KO2F2 in C2/m; hybrid DFT (HSE06); softest optical mode frequency at q = 0 (negative if unstable) -54.52 cm-1
CaCdAl4 in F-43m; revTPSS; density of states within about 0.2 eV of the Fermi energy 0.490 states/eV per atom
K2MgH3F in Immm, (001) in-plane biaxial strain of +2%, no out-of-plane cell relaxation; hybrid DFT (HSE06); computed VBM–CBM gap 4.60 eV
SrCu2Al9 in P6/mmm; MACE-MPA-0 (machine-learned potential); volume per atom 18.6 Å^3/atom
RhNiIn2 in Fm-3m; DFT (PBEsol); E_f -0.25 eV per atom
Zr2TiN3 in Immm; hybrid DFT (HSE06); E_f -1.79 eV per atom
Ca2ZrMnO6 in Fm-3m; DFT (PBEsol) (remark: not the ground state); softest optical mode frequency at q = 0 (negative if unstable) -206.8 cm-1
Tl2PdHgF6 in C2/m; r²SCAN+SOC; volume per atom 17.5 Å^3/atom
Li2TlAsS4 in I-42m; DFT (PBEsol); static dielectric constant ε0 12.9
Nb3W2Mo in P2/m, ε_[001] = +0.75%, uniaxial; DFT (r2SCAN); volume per atom 16.8 Å^3/atom
ordered Al0.25Ga0.75O in C2; DFT (PBEsol); bulk modulus 100 GPa
Ru3LiSi2 in P4/mmm; DFT (PBEsol); density of states within about 0.2 eV of the Fermi energy 0.702 states/eV per atom; VRH shear modulus G 92.94 GPa; Young's modulus E in the Hill approximation 236.7 GPa; elastic tensor component C11 351.9 GPa; elastic tensor component C12 155.0 GPa; elastic tensor component C13 97.87 GPa
ordered Zn0.5Cd0.5Se in P4/mmm; BEEF-vdW; computed VBM–CBM gap 0.00 eV; vs measured: Zn0.5Cd0.5Se (alloy, F-43m): band gap 2.1 eV (experimental value quoted from Adachi's 2009 compilation)
BeO in P42/mnm, +1.5% uniaxial strain along [100]; DFT-LDA; computed VBM–CBM gap 7.32 eV; vs measured: unstrained BeO (P63mc): band gap 10.6 eV
ordered BaSe0.25Te0.75 in Pmmm, under 4.5 GPa pressure; DFT (r2SCAN); volume per atom 37.8 Å^3/atom
SrZnP in C2/m; DD-PBE0; computed VBM–CBM gap 1.00 eV
HfZr3Hg2 in P4mm; DFT (r2SCAN) (remark: without LO-TO splitting); highest Γ-point phonon frequency 201 cm-1
Hg6ZnS2Se5 in R3m; r²SCAN+rVV10; computed VBM–CBM gap 0.00 eV
BaCu2SiSe2Te2 in C2; hybrid DFT (HSE06); unit-cell edge length a 9.528 Å; length of lattice vector b 8.933 Å; c 6.536 Å; ρ_calc 5.261 g/cm^3; ⟨dNN⟩ 2.522 Å; interaxial angle β in the conventional cell 126.8 °
Na2LiInBr2Cl4 in P1, uniaxial [100] strain of +1.6%, laterally clamped; hybrid DFT (HSE06); computed direct band gap 4.631 eV
MgCdO2 in R3m; DFT (PBEsol) (remark: doubtful); mean high-frequency relative permittivity 4.782; static refractive index n(0) averaged over directions 2.187
zinc telluride in F-43m, -0.5% (001) biaxial strain; DFT (PBEsol) (remark: without LO-TO splitting); highest Γ-point phonon frequency 183 cm-1; vs measured: unstrained ZnTe (zinc blende, F-43m): highest zone-centre phonon 177 cm⁻¹ (single crystal, 300 K, off-resonance Raman)
CsRbCa2Sb2 in P4mm; DFT (PBEsol); volume per atom 40.9 Å^3/atom
Zn2SiGeSe6 in R3, ε_[0001] = +0.75%, uniaxial; r²SCAN+D3(BJ) (remark: without LO-TO splitting); highest Γ-point phonon frequency 361 cm-1
HfNb2C3 in P-3m1; SevenNet-l3i5 (machine-learned potential); E_f -0.71 eV per atom
MgO in Pm-3m; RPA@r²SCAN; energy difference ΔE with respect to the P63/mmc phase 741.7 meV per atom
Sn3Si6C in Imm2, under 2 GPa pressure; DFT (PBEsol); volume per atom 21.0 Å^3/atom
CsK2InCl6 in R3, -2% (0001) biaxial strain; DFT (r2SCAN); static dielectric constant ε0 5.4
CaAuSb in Amm2; hybrid DFT (HSE06); computed VBM–CBM gap 0.00 eV
CaMgSe2 in P4/mmm, -0.5% (100) biaxial strain; DFT (PBEsol); strain energy per atom 0.608 meV per atom; average in-plane normal stress (+ tensile, − compressive) -0.603 GPa
Hg2SnGeAs4 in I-4; PET-MAD-S 1.6 (machine-learned potential); VRH shear modulus G 25.70 GPa; Young's modulus E in the Hill approximation 67.38 GPa; elastic tensor component C11 82.30 GPa; elastic tensor component C12 48.91 GPa; elastic tensor component C13 48.52 GPa; elastic tensor component C33 77.86 GPa
Mg2In3GaO8 in R-3m, -1.2% (11-20) biaxial strain; DFT (r2SCAN) (remark: without LO-TO splitting); highest Γ-point phonon frequency 641 cm-1